DFT results

At the HSE06+D3(BJ) level, white P (No. 2) shows a calculated smallest direct gap of 3.392 eV. In experiments on it, the band gap is 1.9 eV (fibrous red phosphorus).
At the HSE06 level, zinc-blende AlAs (F-43m) (+1% biaxial strain in the (111) plane) shows a calculated smallest direct gap of 2.667 eV. When unstrained AlAs (zincblende, F-43m) is measured, the smallest direct gap is 3.14 eV (300 K, transmission).
At the evGW0@r²SCAN level, KInC2O6 (No. 148) (under biaxial strain of -0.8% in the (0001) plane) shows a calculated smallest direct gap of 7.709 eV.
According to evGW@r²SCAN, HfSi5C6 (R3) (-1.5% biaxial strain in the (0001) plane) has a calculated smallest direct gap of 3.139 eV.
At the RS-DDH level, ScGaN2 (P2/m) shows a calculated smallest direct gap of 2.278 eV.
According to HSE06, Ag2InGaO4 (Pmma) has a calculated smallest direct gap of 1.802 eV.
At the PBEsol+D3(BJ) level, Sb2O3 (No. 114) shows a calculated smallest direct gap of 2.321 eV. Experimentally, Sb2O3 (Pccn) has an optical gap of 3.32 eV (taking the transition as direct, at an unstated temperature, by diffuse reflectance, on a powder).
At the HSE06 level, the cesium fluoride CsF3 (No. 166) shows a calculated smallest direct gap of 4.458 eV.
At the HSE12s level, In4GaAs5 (Imm2) shows a calculated smallest direct gap of 0.585 eV. Experimentally, In0.8Ga0.2As (alloy, zinc blende, F-43m) has a band gap of 0.55 eV (film, 77 K, photoluminescence).
According to r²SCAN, SrPb2O2Br2 (No. 12) has a calculated smallest direct gap of 2.869 eV.
At the HSE06 level, ZnGaAsS (No. 160) (under biaxial strain of +2.25% in the (0001) plane) shows a calculated smallest direct gap of 1.848 eV.
At the HSE06 level, CsAsS2 (No. 166) shows a calculated smallest direct gap of 2.241 eV.
At the evGW0@r²SCAN level, YSc2InN4 (I4/mmm) (-1% uniaxial strain along [110]) shows a calculated smallest direct gap of 1.732 eV.
According to HSE03, SOCl2 (No. 11) (P = 4 GPa) has a calculated smallest direct gap of 4.295 eV.
At the GW (G0W0 from HSE06) level, SrInSnH (P3m1) shows a calculated smallest direct gap of 1.303 eV.
According to r²SCAN, the tantalum ruthenium antimonide TaRuSb (No. 216) has a calculated smallest direct gap of 2.166 eV.
At the HISS level, TiSn3S3Se5 (No. 156) (ε = +1.6% along [1-100], all other strain components zero) (remark: doubtful: the cells may differ in a second way, such as a distortion that only some of them made, so their differences needn't come from the stated change) shows a calculated smallest direct gap of 1.484 eV.
At the HSE06 level, K3BrI2 (No. 164) shows a calculated smallest direct gap of 4.806 eV.
According to PBEsol, AcKSe2 (R-3m) (-2% biaxial strain in the (0001) plane) has a calculated smallest direct gap of 2.454 eV.
At the HSE06 level, Au2ZnGeS3Te (No. 8) shows a calculated smallest direct gap of 0.848 eV.
At the evGW@r²SCAN level, KIrS2 (R3m) (+1.5% uniaxial strain along [0001]) shows a calculated smallest direct gap of 2.407 eV.
At the HSEsol level, B6P (No. 166) shows a calculated smallest direct gap of 3.421 eV.
At the r²SCAN+D3(BJ) level, the cesium lead bismuth fluoride CsPbBiF6 (No. 149) shows a calculated smallest direct gap of 3.848 eV.
According to HSE06, Sr2GaNbO6 (I4/m) has a calculated smallest direct gap of 5.053 eV. Experiment gives it a band gap of 3.8 eV (powder, diffuse reflectance).
At the HSE06 level, the scandium indium lead chloride ScInPbCl6 (No. 149) shows a calculated smallest direct gap of 4.429 eV.
According to LC-ωPBE, BaCaOTe (P63mc) has a calculated smallest direct gap of 7.611 eV, a shear modulus (Hill average) of 17.19 GPa, a Young's modulus (Hill average) of 45.16 GPa, an elastic constant C11 of 57.06 GPa, an elastic constant C12 of 30.81 GPa and an elastic constant C13 of 31.59 GPa.
According to PBEsol, LaCoPoO6 (No. 149) (under biaxial strain of +1.5% in the (0001) plane) has a calculated smallest direct gap of 0.853 eV.
At the HSE06+D3(BJ) level, Se4O9 (No. 148) (under biaxial strain of -2% in the (0001) plane) shows a calculated smallest direct gap of 3.584 eV.
According to r²SCAN+rVV10, Rb2Ag2TiSe4 (C222) (on the lattice of K2Ag2TiSe4) has a calculated smallest direct gap of 1.723 eV.
According to r²SCAN, the rubidium lithium titanium fluoride RbLiTiF6 (No. 149) has a calculated smallest direct gap of 5.621 eV.
According to B1WC, the zinc hafnium nitride ZnHfN2 (No. 156) (P = 10 GPa) has a calculated smallest direct gap of 4.033 eV.
According to HSE06, InAlBAs3 (No. 31) has a calculated smallest direct gap of 1.026 eV and a hole mass (harmonic mean over directions) of 0.177 m_e.